Computed values

Task: estimate the WC result for RbAgSe (rubidium silver selenide) (P6₃/mmc).
Answer: calculated E_gap 0.00 eV

Q: What does rev-vdW-DF2 give for Ti₂PdPtGe₂ (titanium palladium platinum germanide) (P4̄m2)?
A: The energy of mixing ΔE_mix (reference states: TiPtGe and TiPdGe, both in space group F4̄3m) is 1.168 meV per atom.

Q: What does DFT (r2SCAN) give for Sc3Pt2Al (Immm) (-1% biaxial strain in the (001) plane)?
A: The a-axis length is 3.565 angstrom, the unit cell dimension b is 4.311 angstrom, the cell parameter along the c axis is 14.62 angstrom, the density is 8.162 g cm⁻³, the ⟨dNN⟩ is 2.713 angstrom and the shortest bond length from Al to its first coordination sphere is 2.797 angstrom.

Experiment gives unstrained SiO2 (P3221) a volume of 12.56 Å³/atom (diffraction).
Q: What does CHGNet 0.3.0 (machine-learned potential) give for SiO₂ (C2) (+1.5% uniaxial deformation along [100])?
A: The cell volume per atom is 17.5 A^3/atom.

Q: What does DFT (r2SCAN) give for Rb2CuAuC4 (Pmmm) (at 1.5 GPa)?
A: The minimum optical phonon frequency ω_min at the Γ point (imaginary modes negative) is 26.66 cm-1.

Task: estimate the PET-OMat-S (machine-learned potential) result for TiRu₂CN₂ (I4/mmm).
Answer: E_form 0.06 eV atom⁻¹

In experiments on AlLaO3 (R-3c), the formation enthalpy is -1801.6 kJ/mol (perovskite, 298 K).
Q: What does SevenNet-0 (machine-learned potential) give for rhombohedral AlLaO₃?
A: The E_form is -3.34 eV atom⁻¹.

Task: estimate the DFT (PBEsol) result for Ca₂SeTe (P6̄m2).
Answer: cell volume per atom 34.9 A^3/atom

Q: What does rVV10 give for TiSTe (P6̄m2) (at a pressure of 6 GPa) (remark: without LO-TO splitting)?
A: The highest-frequency Γ mode without LO–TO splitting is 364 cm-1.

Task: estimate the DFT (r2SCAN) result for wurtzite BeS (P63mc) (+2% biaxial strain in the (0001) plane, other dimensions held).
Answer: ⟨dNN⟩ 2.129 angstrom, shortest bond length from Be to its first coordination sphere 2.129 angstrom and longest Be bond length in the first coordination shell 2.143 angstrom

Q: What does SevenNet-0+D3(BJ) (machine-learned potential) give for TaZnLaCaO₆ (Cm)?
A: The bulk modulus B is 143 GPa.

Task: estimate the rSCAN result for LaPdSn (P-62m) (+4.5% uniaxial strain along [11-20]).
Answer: N(E) within ~0.2 eV of EF 0.274 states/eV per atom

Task: estimate the hybrid DFT (HSE06) result for intermetallic MgNb₂Ir₃ (P4/mmm).
Answer: cell volume per atom 15.5 A^3/atom

Q: What does DFT (r2SCAN) give for Ba₄N₂HBr (R3̄m)?
A: The ε(0) is 53.6.

Task: estimate the HSE12 result for intermetallic Al₂Cu (C2/c).
Answer: N(E) within ~0.2 eV of EF 0.265 states/eV per atom

Q: What does DFT (PBEsol) give for AgMnInSe₃ (silver manganese indium selenide) (P1)?
A: The density is 5.504 g cm⁻³, the ⟨dNN⟩ is 2.505 angstrom, the a-axis length is 4.169 angstrom, the unit cell dimension b is 5.934 angstrom, the cell parameter along the c axis is 7.233 angstrom and the average Se-site bond length (4 nearest neighbors) is 2.564 angstrom.